{"compound": "SrCa2Cu", "space_group": "P4mm", "method": "DFT-HSE06", "calculated electronic band gap [eV]": 0.00}
{"compound": "chalcopyrite zinc silicon phosphide", "method": "HSE12s", "calculated electronic band gap [eV]": 1.99, "lab value": "band gap = 2.07 eV (experimental pseudodirect gap quoted from Landolt-Börnstein)"}
{"compound": "ordered Sn0.25Si0.75", "space_group": "Pmmn", "system": "-2.25% biaxial strain parallel to (010)", "method": "DFT (LDA)", "calculated electronic band gap [eV]": 0.00}
{"compound": "GaAlNAs", "space_group": "Cc", "system": "in the GaAlNP lattice", "method": "vdW-DF", "calculated electronic band gap [eV]": 1.22}
{"compound": "ordered Ag2Sn0.5Ge0.5", "space_group": "P1", "method": "HSEsol", "calculated electronic band gap [eV]": 0.00}
{"compound": "ordered Mg0.5Zn0.5Se", "space_group": "R3m", "system": "at 1.5 GPa", "method": "revTPSS", "calculated electronic band gap [eV]": 1.96}
{"compound": "ordered Sr0.75Ca0.25O", "space_group": "Cmmm", "method": "MS-PBEl", "calculated electronic band gap [eV]": 3.72}
{"compound": "Mg4Pt3AuAlGa", "space_group": "P1", "method": "DFT-r2SCAN", "calculated electronic band gap [eV]": 0.00}